Calculated properties

When a neutral Cu vacancy in PdCuZnAl (P4mm) (32-atom cell) is calculated with HSE06, the density of states within about 0.4 eV of the Fermi level is 0.231 states/eV per atom.
When CsFeS2O8 (P-3) is calculated with optPBE-vdW (remark: not the ground state), the largest spin moment on one atom is 4.043 μB.
When the (001) surface of Nb6Mo5Cu (Immm) (6.7 Å film) is calculated with PBEsol, the density of states within about 0.2 eV of the Fermi level is 1.119 states/eV per atom.
When a (11-20) slab of Ga4AlN2P3 (R3m) (3.6 Å film) is calculated with optB88-vdW (remark: doubtful: it includes the strain energy of another functional's geometry), the surface energy is 0.57 J/m2.
When a substitutional palladium impurity at the platinum site (PdPt) (site 1 of 4) in Ca2Pt7ZnP3 (I-4m2) (1 in 14) is calculated with PBEsol, the density of states within about 0.4 eV of the Fermi level is 0.323 states/eV per atom.
We ran r2SCAN on a neutral vacant silicon site (VSi) (site 1 of 2) in Mg2Si (magnesium silicide) (P-62m) (54-atom cell) and found that its density of states within about 0.4 eV of the Fermi level is 0.196 states/eV per atom.
When a (010) slab of InSeO3F (P2_1/m) (10.2 Å film) is calculated with HSE06, the electron affinity is 3.69 eV.
When a (110) slab of Zr2Pt2GaSb (I-42d) (8.8 Å film) is calculated with revTPSS (remark: doubtful: it includes the strain energy of another functional's geometry), the surface energy is 1.85 J/m2.
We ran HSE06 on a (10-10) slab of Y3Cu2In3 (P-62m) (19.4 Å film) (remark: doubtful: it includes the strain energy of another functional's geometry) and found that its surface energy is 1.35 J/m2.
When HfTi2Te4Se2 (C2/c) is calculated with HSE06+D3(BJ), the calculated band gap is 0.00 eV.
When SnSi6 (C2/m) is calculated with HISS, the calculated widest gap near the Fermi level is 0.351 eV and the calculated gap between filled and empty levels is 0.351 eV.
When a substitutional cobalt impurity at the aluminum site (CoAl) in Ni2AlO4 (I4_1/amd) (1 in 4) is calculated with WC, the density of states within about 0.4 eV of the Fermi level is 0.570 states/eV per atom, the spin polarisation near the Fermi level is 58.41 %, the net spin moment of the cell is 13.99 μB and the largest spin moment on one atom is 2.199 μB.
We ran PBEsol on Ag2HgGeTe2S2 (C2) and found that its energy of mixing from Ag2HgGeTe4 and Ag2HgGeS4 in the I-4 structure is 28.54 meV/atom.
Measurements on YNbO4 (monoclinic fergusonite, C2/c) find a band gap of 4.55 eV (powder, UV-vis diffuse reflectance). When scheelite yttrium niobate is calculated with GW (G0W0 from PBEsol), the calculated widest gap near the Fermi level is 5.700 eV and the calculated gap between filled and empty levels is 5.700 eV.
We ran HSE06 on Ti substituting for Ta in Li2TaBiO6 (R3) (1 in 4) and found that its net spin moment of the cell is 1 μB.
In experiments on Li2ZnGeS4 (Pc), the volume is 19.84 Å³/atom (296 K, diffraction). We ran PET-MAD-S 1.6 (machine-learned potential) on Li2ZnGeS4 (Fmm2) and found that its volume is 19.7 Å³/atom.
We ran PBEsol on a (110) slab of MgPtPdGe (F-43m) (4.4 Å film) and found that its work function is 4.09 eV.
We ran r2SCAN+SOC on a substitutional selenium impurity at the phosphorus site (SeP) (site 2 of 2) in Hg2Ge2P3As (C2) (1 in 12) (remark: doubtful: it includes the strain energy of another functional's geometry) and found that its substitution energy is 0.18 eV.
We ran PBEsol on a substitutional nickel impurity at the gold site (NiAu) in L12-ordered Au3Cu (1 in 24) and found that its substitution energy is 0.15 eV.
We ran r2SCAN-L on BaPdN (P4_2/mmc) and found that its density of states within about 0.4 eV of the Fermi level is 0.448 states/eV per atom.
When ZrNbSe4 (P2/m) is calculated with r2SCAN+D3(BJ), the lattice constant a is 6.186 Å, the lattice constant b is 3.617 Å, the lattice constant c is 6.298 Å, the density is 5.893 g/cm³, the mean distance to the nearest neighbour is 2.623 Å and the β of the conventional cell is 90.15 °.
When Cd substituting for Al (site 2 of 5) in Ga3Al5PAs7 (Pm) (10% Cd) is calculated with optB88-vdW, the calculated widest gap near the Fermi level is 1.186 eV and the calculated gap between filled and empty levels is 0.000 eV.
When a neutral Ti vacancy in TiAgAl3 (R3m) (35-atom cell) is calculated with r2SCAN, the mean outward shift of the defect site's first shell of neighbours is 0.035 Å and the largest shift of a host atom is 0.076 Å.
We ran r2SCAN+D3(BJ) on a two-dimensional crystal of Mg3Sn5O8 (Cmm2) (1 layer) and found that its electron effective mass is 0.63 m_e.